Within r2SCAN, AgWO4 (space group P-1) is found to have a B_0 of 96 GPa.

Within r2SCAN, Sc2TaN2 (space group P4/nmm) is found to have a B_0 of 197 GPa.

CsRbLa2Th2Ti2O12 (space group Pmma) was studied in r2SCAN, where its B_0 equals 76 GPa.

GaAl3Te4 (space group P3m1) was studied in r²SCAN+rVV10, where its B_0 equals 25 GPa.

Within r2SCAN, WNiSi (space group Pnma) is found to have a B_0 of 266 GPa.

KCuSe (space group Pnma) was studied in r²SCAN+rVV10, where its B_0 equals 26 GPa.

AlTiO3 (space group Cc) was studied in r²SCAN+U, where its B_0 equals 214 GPa.

Mn2TaN3 (space group Cmc2_1) was studied in r2SCAN, where its B_0 equals 131 GPa.

NbSb3O8 (space group P-1) was studied in PBEsol, where its B_0 equals 106 GPa.

Within r²SCAN+rVV10, Ba3SnSi3Se (space group Cc) is found to have a B_0 of 36 GPa.

Within r2SCAN, CsMo2O6 (space group Cmmm) is found to have a B_0 of 98 GPa.

Within r2SCAN, LaBiMg6O9 (space group P-1) is found to have a B_0 of 92 GPa.

cobalt diboride (space group P2_1/m) was studied in r2SCAN, where its B_0 equals 265 GPa.

cubic perovskite strontium metagermanate was studied in r²SCAN+rVV10, where its B_0 equals 199 GPa. In experiments on SrGeO3 (Pm-3m), the bulk modulus is 194 GPa (powder X-ray diffraction in a diamond anvil cell).

LaY2ScNi4 (space group Pmm2) was studied in r2SCAN, where its B_0 equals 72 GPa.

BaLaCuO2(BO3) (space group P4bm) was studied in r2SCAN, where its B_0 equals 117 GPa.

Within r2SCAN, barium tetrafluoridobromate(III) (space group I-4) is found to have a B_0 of 21 GPa.

GdAl (space group Pbcm) was studied in r2SCAN, where its B_0 equals 63 GPa.

Li2Cu12Ni2Te15 (space group Pm) was studied in PBEsol, where its B_0 equals 36 GPa.

Within r2SCAN, Cu3O2 (space group R-3m) is found to have a B_0 of 56 GPa.

Within r²SCAN+rVV10, Th2CdZnAs2N2 (space group Pccm) is found to have a B_0 of 84 GPa.

K2CaF4 (space group I4/mmm) was studied in r2SCAN, where its B_0 equals 42 GPa.

PdSiS (space group Pca2_1) was studied in r²SCAN+rVV10, where its B_0 equals 132 GPa.

Within r2SCAN, CoNiPt4 (space group P3m1) is found to have a B_0 of 241 GPa.

BaLaAu2Zn (space group Pmmn) was studied in r2SCAN, where its B_0 equals 50 GPa.

Within r2SCAN, Ca2Al2Ge2Te (space group R-3m) is found to have a B_0 of 56 GPa.

Zr4NiGe (space group I422) was studied in PBEsol, where its B_0 equals 125 GPa.

BiZnO2F (space group P4mm) was studied in r²SCAN+D4, where its B_0 equals 74 GPa.

Hf2Zr2NbC4N (space group R-3m) was studied in r2SCAN, where its B_0 equals 259 GPa.

Within r2SCAN, Co3Rh12Ga (space group Im-3m) is found to have a B_0 of 249 GPa.

Within PBEsol, TaNiB2 (space group Cmcm) is found to have a B_0 of 310 GPa.

BaSrTiO4 (space group Pnma) was studied in r2SCAN, where its B_0 equals 122 GPa.